Simulation summary

Compound & Symmetry & Case & Functional & Result & expt. \\
\hline
ZnSc$_{2}$S$_{4}$ & #227 & - & HSEsol & computed band gap 1.43 eV & band gap = 2.1 eV (powder, 300 K, optical) \\
FeNbBr6 & P-31m & - & PBE+U & density 3.48 g/cm³; states at Fermi level 0.31 per eV per atom & - \\
K$_{2}$Hf$_{2}$O$_{5}$ & #70 & - & PBE & computed least direct gap 3.54 eV & - \\
CuGa2Se4 & P-42m & - & r2SCAN & volume 23.4 Å³/atom & - \\
BaMgSiSe$_{4}$ & #40 & - & PBE & computed least direct gap 2.48 eV & - \\
La4Pt3 & I-43d & - & PBE & density 9.80 g/cm³; energy above competing phases 7 meV/atom; cohesive energy 5.81 eV/atom; states at Fermi level 1.13 per eV per atom & - \\
CsRbGeF$_{6}$ & #156 & - & HSE06 & computed least direct gap 8.44 eV; energy above competing phases 16 meV/atom & - \\
Na$_{3}$YBr$_{6}$ & #14 & - & r²SCAN+rVV10 & density 3.69 g/cm³; energy above competing phases 7 meV/atom; cohesive energy 3.59 eV/atom & - \\
Cs$_{2}$Ba(O$_{2}$)$_{2}$ & #122 & - & r2SCAN & formation energy -1.49 eV/atom & - \\
CsCuF4 & I4/mcm & - & r2SCAN & computed least direct gap 2.09 eV & - \\
Pt$_{4}$B$_{3}$ & #160 & - & r2SCAN & shear modulus 55 GPa; Young's modulus 153 GPa & - \\
LaYMn$_{2}$O$_{6}$ & #146 & - & r²SCAN+U & largest atomic moment 3.79 μB; magnetisation 0.79 T; lead of parallel spins over the best other order 63 meV per magnetic atom & - \\
BaMg5P4 & P21/m & - & r²SCAN+rVV10 & formation energy -0.91 eV/atom & - \\
WO$_{2}$ & #60 & - & r2SCAN & formation energy -2.05 eV/atom & WO2 (P21/c): formation enthalpy = -570 kJ/mol, or -1.97 eV/atom (298 K) \\
NbGeSb & P4/nmm & - & r2SCAN & density 8.31 g/cm³; cohesive energy 4.66 eV/atom; states at Fermi level 0.234 per eV per atom & - \\
Hg$_{3}$AlO$_{2}$F$_{6}$ & #166 & - & r²SCAN+rVV10 & formation energy -2.00 eV/atom & - \\
Li2BeTeBr2 & R3m & - & r2SCAN & volume 21.7 Å³/atom & - \\
CrMo$_{3}$N$_{4}$ & #6 & - & r2SCAN & bulk modulus 318 GPa & - \\
Ti$_{3}$Ge & #223 & - & PBE & volume 16.1 Å³/atom & - \\
CsCr$_{2}$S$_{2}$F & #123 & - & r²SCAN+rVV10 & computed band gap 0.00 eV & - \\
MgZnF$_{4}$ & #119 & - & PBE & density 3.50 g/cm³; energy above competing phases 24 meV/atom; cohesive energy 4.09 eV/atom & - \\
LuOI & P4/nmm & - & HSE06 & computed band gap 4.22 eV & - \\
LaF3 & P-3c1 & ion: F, by: vacancy & the learned potential PET-MAD (on structures that it relaxed and DFT didn't) & migration barrier for F by vacancies, by a learned potential 0.27 eV; migration barrier for F by vacancies in all three directions, by a learned potential 0.30 eV & - \\
MnSbF$_{8}$ & #12 & - & r²SCAN+U+rVV10 & formation energy -2.53 eV/atom & - \\
SrFeO(BO3) & P-6 & - & r²SCAN+U & formation energy -2.59 eV/atom & - \\
EuIr$_{2}$P & #166 & - & r2SCAN & formation energy -0.80 eV/atom & - \\
Sc$_{2}$Ni$_{2}$CuSi$_{5}$ & #72 & - & r2SCAN & density 4.83 g/cm³; energy above competing phases 46 meV/atom; cohesive energy 5.07 eV/atom; states at Fermi level 0.22 per eV per atom & - \\
NaMn$_{2}$AsS & #99 & - & r2SCAN & density 3.49 g/cm³; energy above competing phases 6 meV/atom; cohesive energy 3.52 eV/atom & - \\
PbVO$_{4}$ & #88 & - & r²SCAN+U & formation energy -1.85 eV/atom & - \\
Sr2C2S & Cmme & - & HSE06 & computed least direct gap 2.76 eV & - \\
RbIn$_{5}$S$_{8}$ & #12 & - & HSE06 & computed band gap 2.40 eV & - \\
Li$_{2}$MnSiO$_{4}$ & #82 & double counting: following, kelvin: 600 & PBEsol+DMFT at 600 K & magnetic ions' share of the states at the poorer edge of the gap by DMFT, taken as 0 if there is no gap or a wide band sets it 0.0 %; mean lasting moment of the Mn atoms by DMFT 4.8 μB & - \\